DFT results

[HSE06] CaZrO3 in R-3c, No. 167: calculated band gap = 5.56 eV
[GGA-PBEsol] Nb5Mn in P4/mmm, No. 123, uniaxial strain ∥ [100]: -1%: calculated band gap = 0.00 eV
[HSE06] BaTiO3 in I4/m, No. 87: calculated band gap = 3.93 eV; vs measured: BaTiO3 (P4mm): band gap 3.1 eV (undoped, approximate)
[r2SCAN+rVV10] InCoGaF6 in C2: calculated band gap = 1.82 eV
[GGA-PBEsol] Al13P2 in R-3m: calculated band gap = 0.00 eV
[HSE06] MgZn3O4 in Pmc21, +3% shear strain between [010] and [001]: calculated band gap = 3.02 eV; vs measured: MgZn3O4 (alloy, P63mc): band gap 3.83 eV (film, optical absorption)
[RS-DDH] BaAl2Ga2O7 in P6_3/m, No. 176, under an applied pressure of 1.5 GPa: calculated band gap = 7.11 eV
[HSE06] Ba4Ge3O10 in I4/mmm, No. 139, at the lattice parameters of Ba4Sn3O10: calculated band gap = 1.24 eV
[evGW0@r2SCAN] Ga6Al2Se5S3 in P3m1, No. 156: calculated band gap = 2.10 eV
[vdW-DF2] Ti3Sn in Pm-3m, No. 221: calculated band gap = 0.00 eV
[LDA] Ti2MoWAg6Al6 in Fmmm, +1.2% uniaxial strain along [010]: calculated band gap = 0.00 eV
[HSEsol] In3Ag2Co2Sb3 in P3m1, No. 156, at the lattice parameters of In3Cu2Co2Sb3: calculated band gap = 0.00 eV
[SOGGA] Mn2PtIn in F-43m, No. 216, at the lattice parameters of Mn2CoIn: calculated band gap = 0.00 eV
[HSE06] Y4PtNi3 in I4/mmm, No. 139: calculated band gap = 0.00 eV
[HSE06] TiNi6Ga in P4/mmm, No. 123, sheared by +1.8% between the [100] and [001] axes: calculated band gap = 0.00 eV
[optB88-vdW] Ti3VB4 in Cm, No. 8: calculated band gap = 0.00 eV